{"compound": "CsAuC2", "space_group": "P42/mmc", "method": "PET-OMat-S+D3(BJ) (machine-learned potential)", "remark": "without LO-TO splitting", "top optical phonon [cm-1]": 1979, "measured": "CsAuC2 (P4/mmm): highest zone-centre phonon = 1993 cm⁻¹ (powder, Raman)"}
{"compound": "SnSc2Se2Te2", "space_group": "Imm2", "method": "PET-MAD-S 1.6 (machine-learned potential)", "remark": "without LO-TO splitting", "top optical phonon [cm-1]": 245}
{"compound": "K2PdO2", "space_group": "Cmc21", "method": "MACE-MPA-0 (machine-learned potential)", "remark": "without LO-TO splitting", "top optical phonon [cm-1]": 412}
{"compound": "TaIrCu4", "space_group": "F-43m", "method": "HSE06", "remark": "without LO-TO splitting", "top optical phonon [cm-1]": 389}